First-principles data

With GGA-PBEsol, we obtain for MgZr2N3I (space group P4/mmm) a C33 of 140.7 GPa, a C44 of 24.02 GPa, a ν_H of 0.284, an isotropic aggregate V_P of 5.670 km s⁻¹, a S-wave velocity of the polycrystalline material of 3.116 km s⁻¹ and a Debye temperature derived from elastic moduli of 417.8 K.

Calculations on HfTe2 (space group P63mc) with optB88-vdW yield a C33 of 33.37 GPa, a C44 of 7.39 GPa and a ν_H of 0.252.

With r2SCAN meta-GGA, we obtain for wurtzite GaP (space group P63mc) a C33 of 196.0 GPa and a C44 of 48.53 GPa.

With GGA-PBEsol, we obtain for ScAlN2 (space group R-3m) (in the InAlN2 lattice) a C33 of 441.7 GPa, a C44 of 97.77 GPa, a ν_H of 0.223, an isotropic aggregate V_P of 9.160 km s⁻¹, a S-wave velocity of the polycrystalline material of 5.468 km s⁻¹ and a Debye temperature derived from elastic moduli of 824.8 K.

With GGA-PBE, we obtain for CsAgF2 (space group P4/mmm) a C33 of 59.96 GPa and a C44 of 7.96 GPa.

With GGA-PBE, we obtain for Li2PbNAs (space group P4/mmm) a C33 of 120.7 GPa, a C44 of 18.87 GPa, a ν_H of 0.291, an isotropic aggregate V_P of 3.981 km s⁻¹, a S-wave velocity of the polycrystalline material of 2.160 km s⁻¹ and a Debye temperature derived from elastic moduli of 282.2 K.

Calculations on alpha-GeTe with GGA-PBE yield a C33 of 36.13 GPa, a C44 of 26.11 GPa, a ν_H of 0.208, an isotropic aggregate V_P of 3.333 km s⁻¹, a S-wave velocity of the polycrystalline material of 2.024 km s⁻¹ and a Debye temperature derived from elastic moduli of 218.2 K. Measurements on it find a Poisson's ratio of 0.25 (rhombohedral, ceramic, 300 K, derived from ultrasonic sound velocities), a longitudinal speed of sound of 3.3 km/s (polycrystal, resonant ultrasound spectroscopy), a transverse speed of sound of 1.74 km/s (polycrystal, 300 K, resonant ultrasound) and a Debye temperature of 205 K (trigonal, distorted NaCl, calorimetric, three-dimensional Debye fit, 50 K to room temperature).

Calculations on LuInN2 (space group P3m1) with DFT-LDA yield a C33 of 123.0 GPa, a C44 of 51.45 GPa, a ν_H of 0.361, an isotropic aggregate V_P of 4.674 km s⁻¹, a S-wave velocity of the polycrystalline material of 2.182 km s⁻¹ and a Debye temperature derived from elastic moduli of 294.1 K.